Computed values

1. B27 TiSi, uniaxial [010] strain of -1.2%: PBE V/N 14.8 Å3/atom
2. RbCsSiBrI$_{5}$ (Imm2, #44), +0.8% biaxial strain parallel to (001): SevenNet-0 (machine-learned potential) energy relative to the unstrained structure 0.165 meV atom⁻¹, average in-plane stress (tensile positive) 0.075 GPa
3. Ti$_{2}$CH (R-3m, #166), lattice parameters set to Hf$_{2}$CH values: r2SCAN mean density of states in a window of roughly ±0.2 eV centred on E$_{F}$ 0.583 states/eV per atom, Fermi-surface average of v$_{F}$ 3.201 10⁵ m/s
4. Ba2ZrTiO6 (Pmm2), -1.5% biaxial strain in the (001) plane: PBEsol computed E$_{g}$ 2.35 eV; vs lab value: unstrained Ba2ZrTiO6 (alloy, Pm-3m): band gap = 3.3 eV (diffuse reflectance)
5. VTi$_{3}$Si$_{4}$ (Pmmm, #47): PBE unit-cell edge length a 3.534 Å, cell length b 4.259 Å, unit-cell parameter c 7.559 Å, crystallographic density D$_{x}$ 4.479 g cm⁻³, avg. NN distance r$_{NN}$ 2.574 Å, distance from vanadium to the closest atom in its first coordination shell 2.557 Å
6. CoNiO$_{2}$ (R-3m, #166), lattice parameters set to PtCoO$_{2}$ values: PBE (remark: doubtful) mean density of states in a window of roughly ±0.2 eV centred on E$_{F}$ 0.719 states/eV per atom, spin polarisation in the vicinity of the Fermi level -18.23 %
7. Zn$_{5}$Mg$_{3}$O$_{8}$ (P3m1, #156): HSE06@PBE computed direct gap E$_{g}$,dir 3.141 eV
8. Mn$_{2}$P (P-62m, #189), ferromagnetic configuration: PBEsol (remark: doubtful: it includes the strain energy of another functional's geometry) formation energy -0.58 eV per atom